First-principles data

| formula | space group | system | lab value | theory | remark | result |
|---|---|---|---|---|---|---|
| stannite Cu2ZnSiTe4 | - | substitutional molybdenum on the silicon site, 1 in 5 | undoped Cu2ZnSiTe4 (stannite, I-42m): band gap 1.47 eV (300 K, direct) | r2SCAN+rVV10 | - | calculated largest energy gap near the Fermi level 0.679 eV; calculated energy gap between occupied and unoccupied states 0.679 eV |
| CaNi4O8 | R-3m, no. 166 | - | - | r2SCAN0 | - | calculated largest energy gap near the Fermi level 2.695 eV; calculated energy gap between occupied and unoccupied states 2.695 eV; maximum site-projected spin moment 1.764 μ_B |
| CsRb3Zn2Sn2 | Pm, no. 6 | - | - | GW (G0W0 from r2SCAN) | - | calculated largest energy gap near the Fermi level 1.023 eV; calculated energy gap between occupied and unoccupied states 1.023 eV |
| GeBi4Te7 | P-3m1, no. 164 | substitutional selenium on the tellurium site (site 3 of 4), 1 in 21 | undoped GeBi4Te7 (P-3m1): band gap 0.21 eV (electrical resistivity) | HSE06 | - | calculated largest energy gap near the Fermi level 0.903 eV; calculated energy gap between occupied and unoccupied states 0.903 eV |
| chalcopyrite silver aluminium selenide | I-42d, no. 122 | substitutional scandium on the aluminum site, 1 in 10 | undoped AgAlSe2 (I-42d): band gap 2.55 eV | r2SCAN | - | calculated largest energy gap near the Fermi level 1.877 eV; calculated energy gap between occupied and unoccupied states 1.877 eV |
| Ba2SnTe3 | P-3m1, no. 164 | neutral tin monovacancy, 24-atom cell | - | HSE06 | - | calculated largest energy gap near the Fermi level 1.525 eV; calculated energy gap between occupied and unoccupied states 0.000 eV; total spin moment ms of the cell 2 μ_B; maximum site-projected spin moment 0.140 μ_B |
| K2YBiS4 | P2/m, no. 10 | neutral yttrium-on-bismuth antisite, 32-atom cell | - | LDA | - | calculated largest energy gap near the Fermi level 2.411 eV; calculated energy gap between occupied and unoccupied states 2.411 eV |
| RbZn2BO3Cl2 | R32, no. 155 | substitutional germanium on the boron site, 1 in 4 | undoped RbZn2BO3Cl2 (R32): optical gap 6.25 eV (UV absorption edge) | HSE06 | doubtful | calculated largest energy gap near the Fermi level 2.235 eV |
| fergusonite LaNbO4 | C2/c | Ta substituting for La, 1 in 4 | undoped LaNbO4 (monoclinic fergusonite, C2/c): band gap 4.35 eV (powder, UV-vis diffuse reflectance) | PBEsol | - | calculated largest energy gap near the Fermi level 2.795 eV; calculated energy gap between occupied and unoccupied states 0.000 eV |
| ordered In0.5Ga0.5P | Cm, no. 8 | substitutional tin on the indium site (site 1 of 2), 12.5% Sn | undoped In0.5Ga0.5P (phase not stated): band gap 1.8 eV | LDA | - | calculated largest energy gap near the Fermi level 0.637 eV; calculated energy gap between occupied and unoccupied states 0.000 eV |
| K2PtBr4 | P4/mmm | S substituting for Br, 1 in 16 | - | r2SCANh | - | calculated largest energy gap near the Fermi level 1.403 eV; calculated energy gap between occupied and unoccupied states 1.403 eV; total spin moment ms of the cell 1 μ_B |
| Ga5AlN6 | Pm, no. 6 | neutral nitrogen monovacancy (site 6 of 6), 24-atom cell | - | HSE06 | - | calculated largest energy gap near the Fermi level 2.159 eV; calculated energy gap between occupied and unoccupied states 0.000 eV |
| PbCd4S3Se2 | C2/m, no. 12 | substitutional manganese on the cadmium site (next to 3 S and 3 Se), 1 in 12 | - | r2SCAN | - | calculated largest energy gap near the Fermi level 0.715 eV; calculated energy gap between occupied and unoccupied states 0.715 eV |
| YAgSSe | R-3m | - | - | WC | - | calculated largest energy gap near the Fermi level 1.392 eV; calculated energy gap between occupied and unoccupied states 1.392 eV |
| magnesium pyrosulfate (MgS2O7) | P-1, no. 2 | substitutional tellurium on the sulfur site (4-fold site), 1 in 8 | - | GW (G0W0 from r2SCAN) | - | calculated largest energy gap near the Fermi level 7.481 eV; calculated energy gap between occupied and unoccupied states 7.481 eV |
| Sr8AuAs5 | I-4, no. 82 | neutral arsenic monovacancy (site 2 of 2), 28-atom cell | - | DSH | - | calculated largest energy gap near the Fermi level 0.740 eV; calculated energy gap between occupied and unoccupied states 0.321 eV; total spin moment ms of the cell 1 μ_B; maximum site-projected spin moment 0.094 μ_B |
| ZrSn2Se6 | P-3m1, no. 164 | neutral selenium interstitial, 36-atom cell | - | HSE06+D3(BJ) | - | calculated largest energy gap near the Fermi level 0.499 eV; calculated energy gap between occupied and unoccupied states 0.499 eV |
| α-quartz silicon dioxide | P3221, no. 154 | substitutional iron on the silicon site, 1 in 9 | undoped SiO2 (P3121): band gap 8.6 eV (XPS valence edge plus core-level electron energy loss onset) | HSE06+SOC | - | calculated largest energy gap near the Fermi level 2.399 eV; calculated energy gap between occupied and unoccupied states 2.131 eV; total spin moment ms of the cell 3.998 μ_B; maximum site-projected spin moment 3.437 μ_B; magnitude of the largest atomic orbital magnetic moment 0.007 μ_B |
| CsNbP2O8 | C2/m, no. 12 | substitutional bromine on the oxygen site (site 3 of 3), 1 in 24 | - | PBEsol | - | calculated largest energy gap near the Fermi level 2.857 eV; calculated energy gap between occupied and unoccupied states 0.076 eV |
| LiNbO2 | P63/mmc | Co substituting for Li, 1 in 8 | - | HSE06+SOC | - | calculated largest energy gap near the Fermi level 1.867 eV; calculated energy gap between occupied and unoccupied states 1.867 eV; total spin moment ms of the cell 1.997 μ_B; maximum site-projected spin moment 1.922 μ_B; magnitude of the largest atomic orbital magnetic moment 0.140 μ_B |
| disilver trioxide (Ag2O3) | Fdd2, no. 43 | substitutional scandium on the silver site, 1 in 12 | - | r2SCAN | - | calculated largest energy gap near the Fermi level 0.567 eV; calculated energy gap between occupied and unoccupied states 0.567 eV |
| anatase titania | I41/amd, no. 141 | - | band gap 3.2 eV (anatase, bulk value) | B3LYP | - | calculated largest energy gap near the Fermi level 3.948 eV; calculated energy gap between occupied and unoccupied states 3.948 eV |
| rhenium ditelluride (ReTe2) | - | nanosheet | - | HSE06 | - | calculated largest energy gap near the Fermi level 1.502 eV; calculated energy gap between occupied and unoccupied states 1.502 eV |
| GaAl2P2Sb | Cm | neutral Ga interstitial, 54-atom cell | - | AM05 | - | calculated largest energy gap near the Fermi level 0.735 eV; calculated energy gap between occupied and unoccupied states 0.000 eV |
| NbBr2I2 | Immm, no. 71 | substitutional selenium on the bromine site, 1 in 12 | - | HISS | - | calculated largest energy gap near the Fermi level 1.918 eV; calculated energy gap between occupied and unoccupied states 1.918 eV; total spin moment ms of the cell 1 μ_B; maximum site-projected spin moment 0.701 μ_B |
| SrAuO2 | C2/m, no. 12 | neutral strontium monovacancy, 24-atom cell | - | PBEsol | - | calculated largest energy gap near the Fermi level 1.582 eV; calculated energy gap between occupied and unoccupied states 0.000 eV |
| Ga8P5As3 | P1 | S substituting for As (site 3 of 3), 1 in 6 | - | HSE06 | - | calculated largest energy gap near the Fermi level 1.881 eV; calculated energy gap between occupied and unoccupied states 0.000 eV |
| InAl3AsSb3 | Pm, no. 6 | - | - | r2SCAN+rVV10 | - | calculated largest energy gap near the Fermi level 0.531 eV; calculated energy gap between occupied and unoccupied states 0.531 eV |
| CdI2-type silicon disulfide | - | substitutional vanadium on the silicon site, 1 in 9 | - | DD-r2SCANH | doubtful | calculated largest energy gap near the Fermi level 0.833 eV; calculated energy gap between occupied and unoccupied states 0.833 eV |
| CsRbSb2S4 | C2, no. 5 | - | - | r2SCAN+rVV10 | - | calculated largest energy gap near the Fermi level 1.952 eV; calculated energy gap between occupied and unoccupied states 1.952 eV |
| akimotoite (MgSiO3) | R-3 | - | MgSiO3 (enstatite, Pbca): band gap 8.8 eV (300 K, normal-incidence specular reflectance) | HISS | - | calculated largest energy gap near the Fermi level 9.445 eV; calculated energy gap between occupied and unoccupied states 9.445 eV |
| ordered Cd0.5Zn0.5Se | I-42d, no. 122 | neutral selenium interstitial, 32-atom cell | undoped Cd0.5Zn0.5Se (alloy, F-43m): band gap 2.1 eV (experimental value quoted from Adachi's 2009 compilation) | M06 | - | calculated largest energy gap near the Fermi level 1.993 eV; calculated energy gap between occupied and unoccupied states 1.993 eV |